Zr2Cu (I4/mmm): theory against experiment

Lattice constant a: measured: 3.227 Å (C11b); 3.22 Å (diffraction) | calculated: LDA 3.164 Å; r²SCAN 3.217 Å; GGA-PBEsol 3.185 Å; GGA-PBE 3.227 Å
Band gap: measured: 0 eV (a metal, no gap) | calculated: r²SCAN 0.00 eV; vdW-DF2 0.00 eV; GGA-PBE 0.00 eV; r²SCAN+rVV10 0.00 eV; WC 0.00 eV; MS2 0.00 eV; revTPSS 0.00 eV; rev-vdW-DF2 0.00 eV; RPBE 0.00 eV; LDA 0.00 eV; GGA-PBEsol 0.00 eV
Formation energy: measured: -32.85 kJ/mol, or -0.1135 eV/atom (formation enthalpy, high-temperature calorimetry); -33 kJ/mol, or -0.114 eV per atom (formation enthalpy, by calorimetry) | calculated: PET-MAD-S 1.6 (machine-learned potential) -0.134 eV/atom; rev-vdW-DF2 -0.157 eV/atom; MACE-MPA-0 (machine-learned potential) -0.142 eV/atom; SevenNet-0 (machine-learned potential) -0.107 eV/atom; r²SCAN -0.128 eV/atom; GGA-PBE -0.146 eV/atom; r²SCAN+rVV10 -0.124 eV/atom; GGA-PBEsol -0.146 eV/atom; LDA -0.121 eV/atom; PET-OMAD-S (machine-learned potential) -0.136 eV/atom
Superconducting temperature: measured: 1 K | calculated: r²SCAN, by Allen and Dynes formula 0.74 K; r²SCAN 0.59 K; r²SCAN, by McMillan's formula 0.72 K
Lattice constant c: measured: 11.183 Å (C11b); 11.206 Å (C11b) | calculated: r²SCAN 11.18 Å; LDA 10.92 Å; GGA-PBEsol 11.04 Å; GGA-PBE 11.19 Å
Volume: measured: 19.33 Å³/atom (diffraction) | calculated: GGA-PBEsol 18.67 Å³/atom; r²SCAN+rVV10 19.12 Å³/atom; EAM (force field) 19.79 Å³/atom; vdW-DF2 20.41 Å³/atom; GGA-PBE 19.49 Å³/atom; SevenNet-0 (machine-learned potential) 19.49 Å³/atom; MACE-MPA-0 (machine-learned potential) 19.56 Å³/atom; r²SCAN 19.32 Å³/atom; PET-MAD-S 1.6 (machine-learned potential) 19.32 Å³/atom; RPBE 19.97 Å³/atom; revTPSS 18.85 Å³/atom; LDA 18.1 Å³/atom; PET-OMat-S (machine-learned potential) 19.42 Å³/atom; rev-vdW-DF2 19.11 Å³/atom